With r2SCAN, we obtain for In1 N8 Sc5 Y2 (#6) a calculated bandgap of 0.81 eV.
With revPBE, we obtain for Au1 In2 Sn2 (001) (#12) (d_slab = 6.4 Å) a calculated bandgap of 0.00 eV.
Calculations on Al2 Ca1 Si2 (11-20) (#164) (d_slab = 6.2 Å) with PBE+D4 yield a calculated bandgap of 0.00 eV. In experiments on bulk Al2 Ca1 Si2 (Al2 Ca1 Si2 type, P-3m1), the band gap is 0 eV (a metal, no gap).
Calculations on the (001) surface of Ge2Si3 (C2/m) (10.7 Å film, hydrogen-capped) with r2SCAN yield a calculated bandgap of 1.48 eV.
Calculations on a 2D sheet of Se1 Te5 W3 with PBEsol yield a calculated bandgap of 1.30 eV.
With PBEsol, we obtain for the (100) surface of TiO2(B) (C2/m) (11.6 Å film) (remark: doubtful: a label or description may not fit the structure that was computed) a calculated bandgap of 1.73 eV. Experimentally, TiO2 (TiO2 (B), C2/m) has a band gap of 3.0 eV (n-type).
Calculations on Ag1 Sb1 Se1 Te1 (#119) with r2SCAN yield a calculated bandgap of 0.00 eV.
With vdW-DF-cx, we obtain for Fe1 Ni2 Pt1 (110) (#47) (d_slab = 4.1 Å) a calculated bandgap of 0.00 eV.
With PBE, we obtain for Cs₂SnI₆ double perovskite a calculated bandgap of 0.25 eV.
With mBJ, we obtain for orthorhombic MgGeN₂ (#33) a calculated bandgap of 3.81 eV. Experimentally, MgGeN2 (Pna21) has a band gap of 4.28 eV (film, optical transmittance).
With HSE06, we obtain for Cl1 H1 K2 (#166) a calculated bandgap of 4.79 eV.
Calculations on HfTa3Se3O5 (Pmm2) with LDA yield a calculated bandgap of 0.00 eV.
Calculations on cubic NbC (001) (d_slab = 4.4 Å) with LDA yield a calculated bandgap of 0.00 eV. Experiment gives bulk NbC (NaCl type, Fm-3m) a band gap of 0 eV (a metal, no gap).
Calculations on SnSiO4 (Cmmm) with PBE0@PBE yield a calculated bandgap of 4.76 eV.
With HSE06@PBE, we obtain for a 2D sheet of Pb1 Se1 (#63) (4L) a calculated bandgap of 1.34 eV. Experimentally, bulk Pb1 Se1 (cubic, Fm-3m) has a band gap of 0.28 eV.
Calculations on Bi3 Sb1 Se1 Te5 (#8) with HSE06 yield a calculated bandgap of 0.38 eV.